{"compound": "high tridymite (silicon(IV) oxide)", "system": "P = 4 GPa", "method": "PBE", "average volume per atom [Å^3/atom]": 16.9, "lab value": "SiO2 (P63/mmc) at ambient pressure: volume = 15.23 Å³/atom (diffraction)"}